Simulation summary

Crystal, Symmetry, Case, experiment, Theory, Remark, Result
ZrMo3S8, Imm2, -1% biaxial strain in the (010) plane, -, r2SCAN+D3(BJ), -, longest S bond length in the first coordination shell 2.559 Å; strain component in the direction normal to (010) 0.395 %
Zn₄P₆N₁₂S, #217, "[111] axis strained by -4.5%, remaining dimensions unchanged", -, DFT-PBEsol, -, strain energy per atom 22.94 meV/atom; uniaxial stress σ (positive in tension) -13.34 GPa
Ba2SrS3, P-3m1, -, -, r2SCAN50, -, calculated minimum direct band gap 5.896 eV
Mn-Fe-Al compound MnFe₁₄Al, #65, -, -, optPBE-vdW, -, mean density of states in a window of roughly ±0.4 eV centred on EF 1.066 states/eV per atom; spin polarisation in the vicinity of the Fermi level 24.63 %; max. atomic spin moment ms 2.168 μB
Sb₆SeS₅, #1, at a pressure of 0.5 GPa, -, TASK, -, mean density of states in a window of roughly ±0.4 eV centred on EF 0.062 states/eV per atom
NbMoSi₂C₄, #156, "ordered, space group P3m1, 40% unlike pairs", -, DFT-HSE06, -, mean density of states in a window of roughly ±0.4 eV centred on EF 0.328 states/eV per atom
L12 TiPd₃, -, -, -, MACE-MPA-0 (machine-learned potential), -, compression modulus 194 GPa
Y-Ru-Al-Sn compound YRu₃AlSn, #194, -, -, DFT-PBEsol, -, volume 18 Å³/atom
Cu-Al compound CuAl, #221, -, -, DFT-r2SCAN, -, mean density of states in a window of roughly ±0.2 eV centred on EF 0.287 states/eV per atom; average Fermi velocity 9.051 10⁵ m/s
L12 VRh₃, -, "biaxial ε∥ = -0.8%, (001) plane", unstrained VRh3 (Pm-3m): volume = 13.55 Å³/atom (diffraction), r2SCAN+rVV10, -, volume 13 Å³/atom
Ge₂H₆O₂S, #63, under uniaxial strain of -2.25% in the [010] direction, -, r2SCAN+D3(BJ), doubtful, mh* (harmonic average over directions) 1.437 m_e
InBP₂, #156, "biaxial ε∥ = +0.75%, (0001) plane", -, DFT-PBEsol, -, mean density of states in a window of roughly ±0.2 eV centred on EF 0.162 states/eV per atom; strain energy per atom 0.935 meV/atom; mean in-plane stress σ∥ (positive = tensile) 1.232 GPa
tantalum rhenium telluride (TaReTe₄), #38, -, -, rev-vdW-DF2, -, mean density of states in a window of roughly ±0.4 eV centred on EF 0.702 states/eV per atom; total-energy difference E − E(ordered Pmmn) 118.8 meV/atom
Fe2S3N, C2/m, C2/m order with 0% unlike pairs, -, DFT-PBEsol, -, magnetization M 0.2 μB/atom
MgBe₃S₃Se, #25, fixed CdBe₃S₃Se cell, -, B3PW91, -, calculated minimum direct band gap 4.325 eV
magnesium cadmium sulfide (MgCdS₂), #156, "+2% equibiaxial strain in (101̄0), other strain components zero", -, PBEsol+D3(BJ), -, electron effective mass m* 0.18 m_e